Calculated properties

With GLLB-SC, we obtain for ordered Cd₀.₅Zn₀.₅S (P3m1) a conduction-band effective mass of 0.18 m0.
With PBE, we obtain for LiBeBi (P6₃/mmc) a bulk modulus K of 34 GPa.
As measured, unstrained BaTiO3 (Amm2) has a volume of 12.87 Å³/atom (diffraction). Calculations on orthorhombic barium titanium oxide (biaxial ε_∥ = +0.75%, (010) plane) with PBEsol yield a volume per atom of 12.8 Å³/atom.
With PET-OMAD-S (machine-learned potential), we obtain for GaAlO3 (R3c) (+1.5% biaxial strain in the (10-10) plane) a volume per atom of 9.3 Å³/atom.